Sn<sub>3</sub>SiS<sub>8</sub> (P-4)
functional: PBEsol
mean atomic volume: 26.0 Å³ per atom

CuV<sub>2</sub>O<sub>4</sub> (Fd-3m)
functional: r2SCAN+rVV10
remark: not the ground state
mean atomic volume: 10.2 Å³ per atom

La2AuAg3 (Pmm2)
functional: HSE06
mean atomic volume: 25.1 Å³ per atom

ScIrGa<sub>2</sub> (Cmcm), P = 3 GPa
functional: HSE06
mean atomic volume: 16.4 Å³ per atom

w-BN (P6<sub>3</sub>mc)
functional: PET-OMat-S (machine-learned potential)
mean atomic volume: 6.0 Å³ per atom
experiment: BN (F-43m): volume 5.91 Å³/atom (diffraction)

ZrTaAl (Imma)
functional: PET-OMAD-S (machine-learned potential)
mean atomic volume: 18.7 Å³ per atom

SrGaB2O6 (R-3), +0.5% biaxial strain in the (0001) plane
functional: r2SCAN+D4
mean atomic volume: 11.3 Å³ per atom

Ni4AgIn (Cmmm)
functional: r²SCAN
mean atomic volume: 13.0 Å³ per atom

Zn<sub>2</sub>GeO<sub>4</sub> (Imma)
functional: rigid-ion Morse (force field)
mean atomic volume: 10.2 Å³ per atom
experiment: Zn2GeO4 (R-3): volume 13.41 Å³/atom (diffraction)

quaternary Heusler MnCoNiSn (F-43m)
functional: PBEsol
mean atomic volume: 13.1 Å³ per atom

CO<sub>2</sub> (P4<sub>2</sub>/mnm), P = 4 GPa
functional: LDA
mean atomic volume: 10.4 Å³ per atom
experiment: CO2 (Pa-3) at ambient pressure: volume 14.82 Å³/atom (150 K, diffraction)

Ta2WN3 (P-62c)
functional: HSE06
mean atomic volume: 11.1 Å³ per atom

BaMgTe<sub>2</sub> (P4/mmm)
functional: SCAN+rVV10
mean atomic volume: 36.3 Å³ per atom

Ga<sub>5</sub>Al<sub>3</sub>Sb<sub>4</sub>As<sub>4</sub> (Amm2), +3% axial strain in the [100] direction
functional: PBEsol
mean atomic volume: 26.0 Å³ per atom

GaAsO<sub>4</sub> (I-4)
functional: r²SCAN
mean atomic volume: 16.2 Å³ per atom
experiment: GaAsO4 (P3121): volume 13.61 Å³/atom (173 K, diffraction)

CaAg<sub>5</sub>Ga (I-4m2)
functional: PET-OMAD-S (machine-learned potential)
mean atomic volume: 18.5 Å³ per atom

LiYSSe (R3m)
functional: HSE06
mean atomic volume: 21.6 Å³ per atom

CrWPt<sub>10</sub> (I4/mmm)
functional: r²SCAN
mean atomic volume: 15.1 Å³ per atom

Ba<sub>2</sub>Au<sub>2</sub>Ag<sub>2</sub>SnGe<sub>3</sub> (C2)
functional: r²SCAN
mean atomic volume: 23.8 Å³ per atom

PbSe2 (I4/mcm)
functional: PBEsol
mean atomic volume: 26.2 Å³ per atom

AlB<sub>2</sub>N<sub>3</sub> (Imm2)
functional: optPBE-vdW
mean atomic volume: 7.4 Å³ per atom

wurtzite MgSe (P63mc), +2.4% biaxial strain in the (11-20) plane
functional: r²SCAN
mean atomic volume: 26.9 Å³ per atom

CsK<sub>2</sub>ScP<sub>2</sub>O<sub>8</sub> (P-3m1), +2.4% axial strain in the [11-20] direction
functional: vdW-DF2
mean atomic volume: 15.6 Å³ per atom
experiment: unstrained CsK2ScP2O8 (P-3m1): volume 14.72 Å³/atom (293 K, diffraction)

Li<sub>3</sub>CuCl<sub>4</sub> (R3m)
functional: LDA
mean atomic volume: 18.8 Å³ per atom